DFT results

With DFT (LDA), we obtain for tetragonal ScNO₄ (No. 141) a G_VRH of 74.16 GPa, a Young's modulus (Voigt–Reuss–Hill average) of 192.2 GPa, a c11 of 245.3 GPa, a c12 of 36.53 GPa and a c13 of 119.5 GPa. With DFT-PBEsol, we obtain for tetragonal RuCoNi (No. 107) (cell parameters taken from FeCoNi) a mean nearest-neighbour distance of 2.440 Å and a ⟨d_NN⟩ (Ru site, 12-fold coordination) of 2.487 Å. Calculations on tetragonal Y₂PdInPb₄ (No. 123) with PBE+SOC yield a N(E) within ~0.2 eV of E_F of 0.499 states/eV per atom. With MACE-MPA-0 (machine-learned potential), we obtain for monoclinic Ga₅PAs₄ (No. 8) an elastic-constant Debye temperature T_D of 318.6 K. Calculations on orthorhombic MnPtNi₆ (No. 25) with MACE-MPA-0 (machine-learned potential) (remark: without LO-TO splitting) yield a highest optical phonon frequency at Γ of 261 1/cm. Calculations on hexagonal Zr₃Co₃C₅ (No. 194) with DFT-PBE yield a magnetic moment of 0.00 μB per atom. With HSE06@PBE, we obtain for monoclinic PbSe₂O₅ (No. 14) (under uniaxial strain of -1.5% in the [010] direction, other dimensions fixed) a calculated minimum vertical band gap of 4.520 eV. With DFT-PBE, we obtain for orthorhombic WMoC₂ (No. 25) a N(E) within ~0.2 eV of E_F of 0.184 states/eV per atom and a ⟨v_F⟩ of 5.042 10⁵ m/s. With DFT-PBE, we obtain for C14 ScMn₂ (No. 194) (remark: doubtful: it includes the strain energy of another functional's geometry) a formation energy per atom of -0.09 eV/atom. Calculations on 4H-Ge (at 1.5 gigapascals) with DFT (LDA) yield an average volume per atom of 21.7 Å^3/atom. In experiments on Ge (Fd-3m) at ambient pressure, the volume is 22.63 Å³/atom (diffraction). With DFT (LDA), we obtain for trigonal TaWSe₄ (No. 164) (uniaxially strained by -0.8% along [11̄00]) a calculated band gap of 0.00 eV. With DFT-r2SCAN, we obtain for SrBi (Cmcm) a ρ of 6.610 g/cc, a mean nearest-neighbour distance of 3.436 Å, an a-axis length of 4.836 Å, a b lattice parameter of 12.77 Å, a lattice parameter c of 4.825 Å and a ⟨d_NN⟩ (Bi site, 9-fold coordination) of 3.532 Å. Calculations on ScVHg (I4mm) with PET-OMat-S (machine-learned potential) (remark: not the ground state) yield a bulk modulus of 91 GPa. With LDA (VWN), we obtain for trigonal VTaTiC₃ (No. 156) a N(E) within ~0.2 eV of E_F of 0.337 states/eV per atom. Calculations on orthorhombic W₃Mo₅N₈ (No. 25) (Pmm2-type order, 31% pairs of dissimilar atoms) with AM05 yield a N(E) within ~0.4 eV of E_F of 0.382 states/eV per atom. With DFT-r2SCAN, we obtain for a sheet of CdWMoO6 a mean nearest-neighbour distance of 1.902 Å, a height difference Δz between the highest and lowest atoms of 7.851 Å, an a-axis length of 4.896 Å and a ⟨d_NN⟩ (W site, 4-fold coordination) of 1.900 Å.